DFT results

| formula | symmetry | system | theory | remark | result | expt. |
|---|---|---|---|---|---|---|
| HoS₂ | P1̄ | - | r²SCAN | - | formation energy per atom -2.00 eV atom⁻¹ | - |
| AlGaOs₃Si₃ | P1̄ | temperature: 300 | Boltzmann equation in r2SCAN | - | average lattice thermal conductivity at 300 K (r2SCAN) 8.17 W m-1 K-1; lowest principal lattice thermal conductivity at 300 K from the phonon Boltzmann equation with r2SCAN force constants 7.52 W m-1 K-1; κ_ph anisotropy ratio (max/min, 300 K, r2SCAN-BTE) 1.19; mean relative phonon linewidth at 300 K (r2SCAN) 1.1 %; relative coherence contribution to the lattice thermal conductivity at 300 K (BTE, r2SCAN) 2.91 % | - |
| LuHO (lutetium oxyhydride) | P2₁/c | (100) surface plane | r²SCAN | - | specific surface energy 0.89 J/m² | - |
| AlMgLiF₆ | P312 | - | r²SCAN | - | shear modulus 60 GPa; modulus of elasticity 149 GPa | - |
| SrTi2SnO6 | R3m | - | r²SCAN | - | calculated density 5.37 g/cm³; decomposition energy ΔE_d (compound minus competing phases) 67 meV/atom; cohesive energy 6.09 eV atom⁻¹ | - |
| TiMg₂O₃ | P31m | - | r²SCAN | - | average volume per atom 9.4 A^3/atom | - |
| Hf3TiTe2 | P4mm | - | r2SCAN+D4 | - | calculated density 9.65 g/cm³; decomposition energy ΔE_d (compound minus competing phases) 24 meV/atom; total density of states (TDOS) at E_F 0.54 per eV per atom | - |
| PtSe | P42/mmc | - | G0W0@HSE06 with spin-orbit coupling | - | signed inversion gap at the G0W0 level (negative when bands are inverted) 1.32 eV; energy margin of the topological classification (G0W0) 1.32 eV | - |
| B2 GaNi | - | - | PBEsol | - | net magnetic moment μ 0.00 Bohr magnetons per atom | - |
| Bi₅Mg₆Ba₃Sb | P3̄m1 | wavelength: 980, thickness: 1000, diameter: 20, bias: 1, gap: HSE06, bands: hse06 | AMSET (on HSE06's bands) | - | μ_e in the photodiode 86.0 cm²/Vs; μ_p in the photodiode 146.1 cm²/Vs | - |
| Zr₃C₂Cl₂ | P3̄m1 | wavelength: 555, thickness: 200 | PBEsol, from the optical spectrum | - | plasma frequency ω_p of the free electrons 3.01 eV | - |
| Mg₂SiO₄ (magnesium orthosilicate) | Fd3̄m | - | r²SCAN | - | absolute ratio of negative- to positive-Grüneisen mode contributions to thermal expansion at 300 K, calculated with r²SCAN 0.00 %; mean linear thermal expansion coefficient at 300 K within the full quasi-harmonic approximation (r2SCAN) 6.8 ppm/K | linear thermal expansion coefficient 6.2 10⁻⁶/K (295 K, experimental ambient value) |
| (101) Ga₄InMg₂ surface | Imm2 | - | r²SCAN | - | specific surface energy 0.72 J/m² | - |
| Mg6Be24Se25S5 | P-4m2 | - | HSE06 | - | calculated minimum vertical gap between the valence and conduction bands 3.32 eV | - |
| MgCu₂GeTe₄ | I4̄2m | - | HSE06 | - | average volume per atom 28.6 A^3/atom | - |
| PtAsP | P213 | temperature: 300 | Boltzmann equation in r2SCAN | - | average lattice thermal conductivity at 300 K (r2SCAN) 45.2 W m-1 K-1; lowest principal lattice thermal conductivity at 300 K from the phonon Boltzmann equation with r2SCAN force constants 45.23 W m-1 K-1; κ_ph anisotropy ratio (max/min, 300 K, r2SCAN-BTE) 1.00; mean relative phonon linewidth at 300 K (BTE, r2SCAN) 0.17 %; relative coherence contribution to the lattice thermal conductivity at 300 K (BTE, r2SCAN) 0.10 % | - |
| K3HTe | Pm-3m | - | HSE06 | - | calculated minimum vertical gap between the valence and conduction bands 4.00 eV | - |
| (101̄0) SrI₂·6H₂O surface | P321 | - | r2SCAN+rVV10 | - | specific surface energy 0.25 J/m² | - |
| Ga2GeTe | I-42d | temperature: 300, carriers: holes, doping: 19 | r2SCAN's bands with HSE06+D3's correction to the gap (with spin-orbit coupling) | - | calculated E_g^SOC 1.11 eV | - |
| Zr₄N₃Cl₂ | P3̄m1 | - | LDA | - | calculated density 6.12 g/cm³; decomposition energy ΔE_d (compound minus competing phases) 16 meV/atom; total density of states (TDOS) at E_F 0.36 per eV per atom | - |
| (120) TaGdO₃ surface | Amm2 | - | r²SCAN | - | specific surface energy 1.93 J/m² | - |
| Ga₂PSe | P4₂/m | - | r2SCAN+rVV10 | - | formation energy per atom -0.48 eV atom⁻¹ | - |
| Fe₄PbSr₆O₁₀Cl₆ | P4/mmm | - | r2SCAN+U | - | formation energy per atom -2.39 eV atom⁻¹ | - |
| (101̄1) hexagonal hafnium diboride surface | - | - | r²SCAN | - | specific surface energy 3.05 J/m² | - |
| Mo₂TmKO₈ | Pbcn | - | HSE06 | 4f levels left out | calculated minimum vertical gap between the valence and conduction bands 5.14 eV | - |
| TaO2Br | P4/mmm | - | r²SCAN | - | net magnetic moment μ 0.00 Bohr magnetons per atom | - |
| Zr₂Hf₂C₃Cl₂ | P3̄m1 | - | r2SCAN+D4, with independent particles | - | imaginary part of the film's refractive index at 193 nm 1.43; film RI at 193 nm 2.28 | - |
| MnGe₃O₈ | Cmmm | temperature: 300 | Boltzmann equation in r2SCAN | without scattering by spins | average κ_L at 300 K (BTE, r2SCAN) 40.13 W m-1 K-1; smallest principal value of the lattice thermal conductivity tensor at 300 K calculated with the r²SCAN functional 32.3 W m-1 K-1; κ_ph anisotropy ratio (max/min, 300 K, r2SCAN-BTE) 1.61 | - |
| CsCl-type MgPd | Pm-3m | no spin | r2SCAN+rVV10 | - | average volume per atom 15.5 A^3/atom | MgPd (Pm-3m): volume 15.19 Å³/atom (diffraction) |
| (112̄0) GaZn₃MgAsSe₄ surface | R3m | - | r²SCAN | - | specific surface energy 0.49 J/m² | - |
| NiSnGe2O7 | P1 | - | r2SCAN+U | - | calculated density 5.48 g/cm³; decomposition energy ΔE_d (compound minus competing phases) 60 meV/atom | - |
| ThMg₂S₄ | Imma | - | r²SCAN | - | formation energy per atom -1.83 eV atom⁻¹ | - |